Computed values

Task: estimate the r²SCAN result for ZrPH (F-43m).
Answer: density 5.26 g/cm³, cohesive energy 4.31 eV/atom and states at Fermi level 0.383 per eV per atom

Task: estimate the r2SCAN+rVV10 result for CuTiHf (P4/nmm).
Answer: density 9.64 g/cm³, energy above competing phases 11 meV/atom, cohesive energy 5.37 eV/atom and states at Fermi level 0.48 per eV per atom

Task: estimate the HSE06 result for cubic potassium hexabromotellurate (Fm-3m).
Answer: calculated band gap 2.37 eV
Experiment gives K2TeBr6 (P21/c) an optical gap of 2.17 eV (optical).

Q: What does PBEsol give for Al₂Y₃ (P4/mbm)?
A: The volume is 25.5 Å³ per atom.

Task: estimate the r2SCAN+rVV10 result for beta-tin(II) sulfide (Cmcm).
Answer: hole mass in the heaviest direction 0.63 mₑ, holes' distance to the next band at their edge 1.76 eV, electrons' least distance to the next band, among the states near their edge 2.73 eV, holes' least distance to the next band, among the states near their edge 1.37 eV and mean hole mass within the layers 0.09 mₑ
In the lab, SnS (orthorhombic, Pnma) shows a hole mass of 0.95 m_e (density-of-states).

Q: What does r²SCAN give for AlRbTe₂ (I-42d)?
A: The net moment is 0.00 μB per atom.

Task: estimate the anisotropic Eliashberg theory in PBEsol result for LiCaPd2Sb2 (P-3m1).
Answer: superconducting temperature by anisotropic Eliashberg theory 3.4 K

Task: estimate the r²SCAN result for Pt₄PaY (I4mm).
Answer: resistivity at 300 K 10.7 μΩ cm

Task: estimate the r²SCAN result for AlCaGe (P-6m2).
Answer: density 3.39 g/cm³, energy above competing phases 42 meV/atom, cohesive energy 3.71 eV/atom and states at Fermi level 0.33 per eV per atom

Q: What does r²SCAN give for TiHfBa₂O₆ (Amm2)?
A: The volume is 13.9 Å³ per atom.

Q: What does PBEsol give for Mo₂PbO₆ (P4/mmm)?
A: The net moment is 0.00 μB per atom.

Q: What does r²SCAN give for Ca₃P₂ (calcium phosphide) (P-3m1)?
A: The volume is 26.5 Å³ per atom.

Task: estimate the r²SCAN result for ZrHf₂S (P-6m2).
Answer: energy of formation -0.83 eV per atom

Task: estimate the HSE06 result for BiBrF₂ (Aem2).
Answer: calculated least direct gap 2.70 eV

Task: estimate the HSE06 result for HgIn₂Se₄ (mercury indium selenide) (Pc).
Answer: calculated band gap 1.48 eV
Experimentally, HgIn2Se4 (I-4) has a band gap of 1.45 eV.

Task: estimate the PBEsol result for ordered Ba₀.₅Ca₀.₅Ge₂ (P6/mmm).
Answer: energy of formation -0.48 eV per atom